According to DFT (r2SCAN), La3Au4Ge4 (space group Immm, No. 71) has an energy of formation of -0.83 eV per atom.
At the DFT (r2SCAN) level, rutile RhO2 shows an energy of formation of -0.96 eV per atom. As measured, RhO2 (P42/mnm) has a formation enthalpy of -245 kJ/mol (extrapolated from measurements at 850 to 1,050 K, at 298 K, from a solid-state electrochemical cell's emf).